Calculated properties

Formula, Symmetry, System, Functional, Average volume per atom [Å^3/atom], experimental value
tetragonal NiSi2, "I4/mcm, tetragonal", +2.4% equibiaxial strain in (001), r²SCAN, 13, unstrained NiSi2 (Fm-3m): volume 13.17 Å³/atom (diffraction)
rhombohedral CsGeCl3, -, -, PET-MAD-S 1.6+D3(BJ) (machine-learned potential), 31, -
PbTi2SnO6, P4mm, -0.75% biaxial strain in the (110) plane, r²SCAN, 13, -
rhombohedral GaAlF6, "R-3, rhombohedral", +0.75% equibiaxial strain in (0001), GGA-PBE, 12, -
monoclinic WTaCN, "Cm, monoclinic", uniaxial strain ∥ [010]: +4.5%, SevenNet-0 (machine-learned potential), 11, -
CuNiSeTe, R3m, at 4 GPa, GGA-PBEsol, 16, -
C15 CaPd2, Fd-3m, at 1.5 GPa, r²SCAN, 19, -
beta-CdAu, -, +2.4% equibiaxial strain in (001), PET-MAD-S 1.6 (machine-learned potential), 19, unstrained CdAu (Pm-3m): volume 18.30 Å³/atom (diffraction)
rock-salt MgSe, Fm-3m, -, GGA-PBEsol, 20, -
spinel CdGa2O4, Fd-3m, -1% uniaxial strain along [110], GFN1-xTB (tight binding), 12, -
FeO, Fm-3m, +0.5% biaxial strain in the (001) plane, GGA-PBEsol, 10, "unstrained FeO (Fm-3m): volume 10.12 Å³/atom (298 K, diffraction)"
WCrO6, P4/mmm, -2% biaxial strain in the (001) plane, r²SCAN, 12, -
rock salt YP, -, -, PET-OMAD-S (machine-learned potential), 22, volume 22.57 Å³/atom (diffraction)
hexagonal Ni9Co3Y2P7, "P-6, hexagonal", -, GGA-PBE, 12, -
monoclinic Sn3SiO8, "C2/m, monoclinic", -, GGA-PBEsol, 11, -
triclinic Ga3AlLi4O8, "P1, triclinic", -, r²SCAN, 11, -
δ-HfN, -, at p = 6 GPa, CHGNet 0.3.0 (machine-learned potential), 11, HfN (Fm-3m) at ambient pressure: volume 11.53 Å³/atom (diffraction)
body-centered cubic Mo, -, -, revPBE, 16, volume 15.59 Å³/atom (diffraction)
Ga3AlN4, P3m1, -, PET-OMat-S (machine-learned potential), 11, -
monoclinic InB5N6, "Cm, monoclinic", -, r²SCAN, 8, -
alpha-quartz SiO2, P3221, at 5 GPa, Tersoff (force field), 13, SiO2 (P3121) at ambient pressure: volume 12.58 Å³/atom (diffraction)
orthorhombic Zn5SSe3Te, "Imm2, orthorhombic", -1.6% equibiaxial strain in (001), Stillinger-Weber (force field), 23, -
orthorhombic MoW3GeSi7, "Amm2, orthorhombic", +3% equibiaxial strain in (010), GGA-PBE, 14, -
cubic HfNF, "F-43m, cubic", uniaxial strain ∥ [111]: -1.2%, GGA-PBEsol, 11, -
monoclinic SnSi3C2Ge2, "Cm, monoclinic", -1% equibiaxial strain in (001), PET-OMat-S (machine-learned potential), 17, -
cubic Cd2AgAu, "Fm-3m, cubic", -, PET-OMat-S (machine-learned potential), 19, volume 18.35 Å³/atom (diffraction)
orthorhombic ZrHf3, "Pmm2, orthorhombic", at p = 0.5 GPa, DFT-LDA, 21, -
tetragonal ZrHfO4, "P-4m2, tetragonal", +1% equibiaxial strain in (001), GGA-PBE, 11, -
trigonal Cd2PCl, "P3m1, trigonal", -, GGA-PBE, 29, -
D88 Mo5Si3, -, -, MACE-MPA-0 (machine-learned potential), 14, Mo5Si3 (I4/mcm): volume 14.17 Å³/atom (diffraction)
Sr2PbSnO6, P4/mmm, at 2.5 GPa, GGA-PBEsol, 14, -
cubic Co7Ti4Ge6, "Im-3m, cubic", -, DFT-LDA, 12, -